DFT results

According to PET-MAD-S 1.6 (machine-learned potential), ZnTe [P6422] (remark: without LO-TO splitting) has a highest-frequency Γ mode without LO–TO splitting of 189 cm⁻¹. Experimentally, ZnTe (F-43m) has a highest zone-centre phonon of 176.8 cm⁻¹ (inelastic neutron scattering at room temperature). According to PBEsol, PbTi2SnO6 [Amm2] (+2.4% biaxial strain in the (001) plane) has an energy relative to the unstrained structure of 5.588 meV atom⁻¹ and an avg. in-plane stress (+ = tension) of 2.945 GPa. According to HISS, V4NiGa [No. 65] has a calculated bandgap of 0.00 eV. According to r²SCAN, Ti3AsN2 [No. 194] has a V/N of 11.7 Å³/atom.